Computed values

Calculations on RbLaTiO4 (space group P4/nmm) with r2SCAN yield a mass per unit volume of 5.38 g/cm³, a formation energy with respect to competing phases of -8 meV per atom and a cohesive energy (E_coh) of 6.19 eV per atom.

With r2SCAN, we obtain for Co6NiRhH2 (space group Fm-3m) a ΔH_f of 0.11 eV per atom.

Calculations on BiCuSCl₂ (space group #63) with PBE yield a mass per unit volume of 5.49 g/cm³, a formation energy with respect to competing phases of 63 meV per atom and a cohesive energy (E_coh) of 3.00 eV per atom.

Calculations on SrTiN₂ (space group #129) with r2SCAN yield a mass per unit volume of 4.68 g/cm³, a formation energy with respect to competing phases of -134 meV per atom and a cohesive energy (E_coh) of 5.62 eV per atom.

Calculations on Zr3NiPd2Al3 (space group P-62m) with r2SCAN yield a K_0 of 147 GPa.

With r2SCAN, we obtain for NaMgBO₃ (space group #15) a ΔH_f of -2.62 eV per atom.

Calculations on Re₂Al₃Si (space group #5) (no spin) with r2SCAN yield a volume per atom of 13.9 A^3/atom.

With r2SCAN, we obtain for YPdGe₂ (space group #63) a volume per atom of 19.4 A^3/atom.

Calculations on YPt4Al2 (space group P42/mnm) with PBE yield a ΔH_f of -0.98 eV per atom.

Calculations on CoO(OH)·H₂O (space group #1) (no spin) with r2SCAN+rVV10 yield a mass per unit volume of 3.79 g/cm³ and a cohesive energy (E_coh) of 4.09 eV per atom. Measurements on Co(OH)3 (phase not stated) find a density of 4.46 g/cm³.

With r2SCAN+rVV10, we obtain for AgRhSe₂ (space group #160) a volume per atom of 20.5 A^3/atom.

With HSEsol, we obtain for KAg2As (space group I41/amd) a computed energy band gap of 0.85 eV.

Calculations on YPd₂Be₂ (space group #139) with r2SCAN yield a K_0 of 117 GPa.

With r2SCAN+D4, we obtain for Nb₃SeBr₅ (space group #2) (no spin) a mass per unit volume of 5.47 g/cm³.

With r2SCAN, we obtain for vanadium(V) oxide (V₂O₅) (space group #35) a mass per unit volume of 3.45 g/cm³, a formation energy with respect to competing phases of 35 meV per atom and a cohesive energy (E_coh) of 5.80 eV per atom. Experiment gives V2O5 (Pmmn) a cohesive energy of 5.6292 eV per atom (0 K). Experiment gives V2O5 (orthorhombic, Pmmn) a density of 3.35 g/cm³ (theoretical density).

Calculations on LiPF6 (space group Fm-3m) with r2SCAN0 yield a ΔH_f of -3.06 eV per atom. Experiment gives LiPF6 (R-3) a formation enthalpy of -2296 kJ/mol (298.15 K).